Within PBE+U, Rh2Eu3Si2 (Pbcm, no. 57) is found to have a total magnetic moment per atom of 3.0 Bohr magnetons per atom.

Within PBE+U, alpha-VSO5 (P4/n, no. 85) (without spin polarization) (remark: doubtful: it includes the strain energy of another functional's geometry) is found to have a ΔE with respect to the FM-initialized state of 1236 meV per V atom.

Within r2SCAN, ZrOS (zirconium oxysulfide) (P-4m2, no. 115) (15 GPa) is found to have a theoretical lowest direct band-gap energy E_dir of 2.480 eV.

Within PBEsol, KYAg10 (P6/mmm) (-0.8% uniaxial strain along [1-100]) is found to have an avg. transverse strain ε_T of 0.275 %.

AlTlMg10 (C2, no. 5) (at the lattice parameters of Mg10TlIn) was studied in revTPSS, where its density of states within about 0.4 eV of the Fermi energy equals 0.403 states/eV per atom.

Within PET-OMat-S (machine-learned potential), PdSr (Cmcm, no. 63) is found to have a volume per atom of 28 Å3/atom.

In2ScY3N6 (Pmmm, no. 47) was studied in r2SCAN, where its ΔE_f equals -1.3 eV atom⁻¹.

W3MoS4Se4 (Pm) (-1.5% uniaxial strain along [010]) was studied in PBE+D3(BJ), where its longest Se bond length in the first coordination shell equals 2.541 angstrom and its avg. transverse strain ε_T equals 0.250 %.

ordered Sn0.125Si0.875 (P3m1, no. 156) (+3.6% [0001] uniaxial strain) was studied in r2SCAN, where its avg. transverse strain ε_T equals -0.485 %.

Within PBEsol, Hf2GeSiO8 (Pm) (+4.5% shear strain between [001] and [010]) is found to have an average nearest-neighbor distance ⟨d_NN⟩ of 1.892 angstrom, a shortest Ge nearest-neighbour distance of 1.887 angstrom and a longest Ge bond length in the first coordination shell of 2.010 angstrom.

Within PBEsol, SnNaN (P6_3mc, no. 186) (-3% strain along the [0001] axis, no transverse cell relaxation) is found to have a lowest zone-center optical phonon frequency (negative if imaginary) of 43.95 cm-1, a mean high-frequency relative permittivity of 8.355 and a n_∞ (orientational average) of 2.890.

Al6PAs2Sb3 (Pm) was studied in PBEsol, where its mass density equals 3.856 g/cc, its average nearest-neighbor distance ⟨d_NN⟩ equals 2.485 angstrom, its unit-cell edge length a equals 7.197 angstrom, its b-axis length equals 4.159 angstrom, its lattice parameter c equals 10.18 angstrom and its interaxial angle β in the conventional cell equals 90.06 °.

GaAl2Sb2As (P3m1, no. 156) was studied in PET-OMat-S (machine-learned potential), where its modulus of rigidity (Hill average) equals 29.74 GPa, its isotropic Young's modulus in the Voigt–Reuss–Hill (VRH) scheme equals 74.57 GPa, its c11 equals 93.45 GPa, its c12 equals 31.07 GPa, its c13 equals 24.57 GPa and its c33 equals 107.0 GPa.

Ru2Cu (Fm-3m) (on the lattice of Al2Cu) was studied in PBEsol (remark: without LO-TO splitting), where its highest-frequency Γ mode without LO–TO splitting equals 263 cm-1.

Within PBE, Cd2ZnS2Se (P3m1, no. 156) is found to have a ΔE_f of -0.7 eV atom⁻¹.

Within r2SCAN, ZnP4 (P21/c) (on the lattice of CdP4) is found to have a theoretical lowest direct band-gap energy E_dir of 1.043 eV.

Within LDA, ordered SrBr1.5I0.5 (P-6m2, no. 187) ((10-10)-plane biaxial strain: +2.25%) is found to have a volume per atom of 46 Å3/atom.

Within PBEsol, Ge2SiC (Pmm2, no. 25) (6 GPa) is found to have a longest C bond length in the first coordination shell of 2.000 angstrom and a ΔV/V_0 of -5.060 %.

Fe2Pd (Fmmm, no. 69) was studied in PET-OMat-S (machine-learned potential) (remark: without LO-TO splitting), where its highest-frequency Γ mode without LO–TO splitting equals 260 cm-1.

Sn3TiS8 (R-3m, no. 166) was studied in GLLB-SC, where its theoretical band-gap energy equals 1.5 eV.

As measured, ZnTe (P63mc) has a volume of 27.59 Å³/atom (diffraction). Within PBE, hexagonal zinc telluride (P6_3mc, no. 186) is found to have a volume per atom of 30 Å3/atom.

Li2Cs2SiO4 (P-1, no. 2) ((100)-plane biaxial strain: -3.6%) was studied in PET-OMat-S+D3(BJ) (machine-learned potential), where its volume per atom equals 15 Å3/atom.

Within PET-OMAD-S (machine-learned potential), ordered InP0.5As0.5 (P-4m2, no. 115) ((001)-plane biaxial strain: -1.5%) is found to have a lowest zone-center optical phonon frequency (negative if imaginary) of 57.22 cm-1.

When Cs2SnBr6 (Fm-3m) is measured, the bulk modulus is 11 GPa (powder, synchrotron X-ray diffraction to 20 GPa). Within revPBE, vacancy-ordered double perovskite Cs2SnBr6 (Fm-3m) is found to have a bulk elastic modulus of 5 GPa.

TiSe2 (titanium diselenide) (P-3m1, no. 164) (at the lattice parameters of SnSe2) was studied in PBE+D3(BJ) (remark: doubtful), where its density of states within about 0.2 eV of the Fermi energy equals 0.303 states/eV per atom.

Within r2SCAN, Ag3InO2 (Cmme, no. 67) (4 GPa) is found to have a volume per atom of 17 Å3/atom.

ReMoS6 (P4/m, no. 83) (8 GPa) was studied in SevenNet-l3i5 (machine-learned potential), where its volume per atom equals 20 Å3/atom.

Within HSE06@PBE, ordered MoSSe0.5Te0.5 (P3m1, no. 156) ((0001) biaxial strain, ε_∥ = +3%, ε_⊥ = 0) is found to have a theoretical band-gap energy of 0.7 eV.

Mo2Ta3C5 (Immm, no. 71) was studied in WC (remark: doubtful: it includes the strain energy of another functional's geometry), where its ΔE_f equals -0.4 eV atom⁻¹.

Within vdW-DF-cx, ordered Hf0.5Ti0.5C (R-3m, no. 166) (remark: doubtful: it includes the strain energy of another functional's geometry) is found to have a ΔE_f of -1.0 eV atom⁻¹.

Within r2SCAN, SnTiS4 (I-4, no. 82) (-3% [001] uniaxial strain) is found to have a theoretical band-gap energy of 1.3 eV.

Within MACE-MPA-0 (machine-learned potential), Ta2Hg2O7 pyrochlore is found to have a volume per atom of 14 Å3/atom.